| Compound | Space group | System | Functional | Remark | Result | lab value |
|---|---|---|---|---|---|---|
| rocksalt TiC | Fm-3m | - | GGA-PBEsol | - | ρ 5.028 g/cm3; mean nearest-neighbor separation 2.146 angstrom; lattice parameter along the a axis 4.293 angstrom; mean distance between the carbon site and the 6 closest atoms 2.146 angstrom | density 4.93 g/cm³ (fcc), a = 4.329 Å (face-centred cubic) |
| MgCdZn2Se4 | Pm | - | PET-OMAD-S (machine-learned potential) | - | formation energy from the elements -0.76 eV atom⁻¹ | - |
| BO2N | - | sheet | LDA | doubtful | ionization potential (IP) 7.76 eV | - |
| LiIn2Ge2 | I41/amd | - | rSCAN | doubtful: it includes the strain energy of another functional's geometry | formation energy from the elements 0.08 eV atom⁻¹ | - |
| RbLaPb2O6 | P4/mmm | - | GGA-PBEsol | - | ρ 7.969 g/cm3; mean nearest-neighbor separation 2.292 angstrom; lattice parameter along the a axis 4.210 angstrom; c 8.639 angstrom; mean distance between the lead site and the 6 closest atoms 2.158 angstrom | - |
| VRu | Pm-3m | on the lattice of VFe | PET-OMat-S (machine-learned potential) | - | longitudinal wave velocity of the polycrystalline aggregate 7.472 km s⁻¹; polycrystalline shear wave velocity 3.402 km s⁻¹; Debye temperature (elastic) 499.9 K | - |
| WMo3S6Se2 | Cm | at 6 GPa | r2SCAN+D3(BJ) | - | directionally averaged hole effective mass (harmonic mean) 0.614 m_e | - |
| TiMoS2Se2 | P3m1 | under biaxial strain of +4.5% in the (0001) plane | GFN1-xTB (tight binding) | doubtful: it relaxed to a cell whose proportions differ from the given one's by over 8% | average volume per atom 20.1 A^3/atom | - |
| FeSi | P63/mmc | wurtzite-type initial configuration | LDA | doubtful: it includes the strain energy of another functional's geometry | E − E(P213) 865.2 meV atom⁻¹ | - |
| ordered MoS1.5Se0.5 | Pmm2 | - | GFN1-xTB (tight binding) | doubtful: it relaxed to a cell whose proportions differ from the given one's by over 8% | calculated band gap Eg 0.73 eV | MoS1.5Se0.5 (alloy, P63/mmc): optical gap 1.79 eV (1 layer, photoluminescence) |
| BaCa7Zn4S12 | Pm | - | GGA-PBE | - | conduction-band effective mass 0.53 m_e | - |
| CoNi3Sn4 | R3 | - | GGA-PBEsol | - | formation energy from the elements -0.07 eV atom⁻¹ | - |
| AlBN2 | Aem2 | - | LDA | doubtful: it includes the strain energy of another functional's geometry | formation energy from the elements -1.27 eV atom⁻¹ | - |
| ordered Ta0.5Nb0.5P | Cc | - | HSEsol | doubtful: it includes the strain energy of another functional's geometry | ΔE relative to the Pc configuration -0.003 meV atom⁻¹ | - |
| BaSnTi2O6 | P4/mmm | - | PBE+U | doubtful | directionally averaged hole effective mass (harmonic mean) 0.837 m_e | - |
| Ba3ZrTi2O9 | Cmm2 | - | rigid-ion Morse (force field) | doubtful | average volume per atom 13.5 A^3/atom | - |
| TaBiP2O10 | Pm | fixed TaBiV2O10 cell | GGA-PBE | doubtful | electronic density of states near the Fermi level (within about 0.4 eV) 0.335 states/eV per atom | - |
| SrCaSn2O6 | P4/mmm | - | GGA-PBEsol | doubtful | directionally averaged hole effective mass (harmonic mean) 1.024 m_e | - |
| Cr2O3S3 | Cmmm | - | CHGNet 0.3.0 (machine-learned potential) | - | lowest optical phonon frequency at Γ (imaginary shown as negative) -320.0 1/cm | - |
| cotunnite-type CaH2 | Pnma | -0.8% biaxial strain in the (010) plane | GGA-PBE | - | longest Ca bond length in the first coordination shell 2.613 angstrom; strain component in the direction normal to (010) 0.435 % | - |
| pyrite-type PtBi2 | Pa-3 | - | SevenNet-l3i5 (machine-learned potential) | - | formation energy from the elements -0.25 eV atom⁻¹ | - |
| GeBi3GaSe7 | P3m1 | - | r2SCAN+rVV10 | - | average volume per atom 26.3 A^3/atom | - |
| Ni6MnS8 | Fm-3m | - | GGA-PBE | - | calculated band gap Eg 0.00 eV | - |
| ordered Hf0.5Ti0.5Si | P21/m | +1% strain applied along the [010] axis | LDA | - | calculated band gap Eg 0.00 eV | - |
| YSc2N3 | P-3m1 | -1.6% strain applied along the [1-100] axis | GGA-PBE | without LO-TO splitting | highest Γ-point phonon frequency 606 1/cm | - |
| NaAuO2 | C2/m | - | r²SCAN | doubtful | directionally averaged hole effective mass (harmonic mean) 2.504 m_e | - |
| ordered Sn0.25Si0.25Ge0.5 | P3m1 | P3m1 ordering, 75% unlike pairs | GGA-PBEsol | - | electronic density of states near the Fermi level (within about 0.4 eV) 0.119 states/eV per atom; ΔE relative to the P31m configuration 15.29 meV atom⁻¹ | - |
| InGaAl2N4 | P-42m | +1.6% strain applied along the [001] axis | PET-OMat-S (machine-learned potential) | - | energy difference ΔE with respect to the unstrained lattice 1.610 meV atom⁻¹; stress along the uniaxial loading direction (positive for tension) 2.672 GPa | - |
| calcite-type GaBO3 | R-3c | -0.5% uniaxial strain along [1-100] | GGA-PBEsol | - | average volume per atom 8.6 A^3/atom | unstrained GaBO3 (R-3c): volume 8.53 Å³/atom (100 K, diffraction) |
| Hf2VS6 | - | atomically thin sheet | LDA | - | work function 5.99 eV | - |
| BaSrZr2O6 | P4/mmm | - | GGA-PBEsol | - | formation energy from the elements -3.38 eV atom⁻¹ | - |
| W2NbCN2 | Cm | Cm ordering, 44% unlike pairs | TPSS | doubtful: it includes the strain energy of another functional's geometry | ΔE relative to the Pm configuration -0.074 meV atom⁻¹ | - |